Computed values

Formula & Space group & Case & Method & Remark & Result & lab value \\
\hline
SnPtO4 & Cmmm & -1.5% biaxial strain in the (100) plane & DFT (r2SCAN) & - & unit-cell edge length a 6.575 angstrom; unit-cell parameter b 6.500 angstrom; lattice parameter c 3.150 angstrom; crystallographic density D_x 9.320 g/cc; mean nearest-neighbour distance 1.999 angstrom; minimum first-shell distance around Pt 1.992 angstrom & - \\
Hf2Zr2Al3 & P6/mmm & -1% biaxial strain in the (0001) plane & N12-SX & - & density of states N(E) averaged over approximately E_F ± 0.2 eV 0.302 states/eV per atom & - \\
Zr₄InSiC₂ & P6̄m2, no. 187 & - & DFT (r2SCAN) & - & mean atomic volume 17 Å^3/atom & - \\
MnNiCl₆ & P3̄1m, no. 162 & - & vdW-DF-cx & - & heat of formation -1.1 eV per atom & - \\
Li₃AgI₄ & Fmm2, no. 42 & - & hybrid DFT (HSE06) & - & calculated energy gap 4.4 eV & - \\
Mg₂P₂O₇ & P2₁/c, no. 14 & same cell size and shape as Fe₂P₂O₇ & SCAN & - & harmonic average of the effective mass of holes over crystal directions 3.171 m_e & - \\
ordered Sr₀.₅Ca₀.₅PdO₃ & Amm2, no. 38 & - & PBEsol+DMFT & - & long-time d-shell moment in the paramagnet (maximum over sites) 0.021 Bohr magnetons; maximum equal-time d-shell moment 1.117 Bohr magnetons & - \\
Mn₂Ga₅ & P4/mbm, no. 127 & +1.2% (110) biaxial strain & MACE-MPA-0 (machine-learned potential) & - & mean atomic volume 15 Å^3/atom & unstrained Mn2Ga5 (P4/mbm): volume 15.19 Å³/atom (293 K, diffraction) \\
WRh3 & P63/mmc & - & hybrid DFT (HSE06) & - & density of states N(E) averaged over approximately E_F ± 0.2 eV 0.474 states/eV per atom & - \\
La₂CuAu₃Sn₄ & P4̄m2, no. 115 & +1.6% (110) biaxial strain & MACE-MPA-0 (machine-learned potential) & - & strain-induced change in total energy 3.831 meV/atom; average in-plane stress (tensile positive) 1.563 GPa & - \\
CdNi₂Br₆ & P3̄1m, no. 162 & - & hybrid DFT (HSE06) & doubtful & harmonic average of the effective mass of holes over crystal directions 0.881 m_e & - \\
Co₂NiIrAl₄ & Pmm2, no. 25 & - & DFT-PBEsol & - & bulk modulus K 197 GPa & - \\